Calculated properties

Co5Al6 (Immm, No. 71)
functional: MACE-MPA-0 (machine-learned potential)
average volume per atom: 12.4 Å³ per atom

Ac (Fm-3m, No. 225)
functional: PBEsol
average volume per atom: 42.2 Å³ per atom

IrSi (P21/c, No. 14)
functional: r2SCAN
average volume per atom: 13.8 Å³ per atom
experimental value: IrSi (Pnma): volume = 13.99 Å³/atom (diffraction)

Ta2W2Ir (I4/mmm)
functional: MACE-MPA-0 (machine-learned potential)
average volume per atom: 16.5 Å³ per atom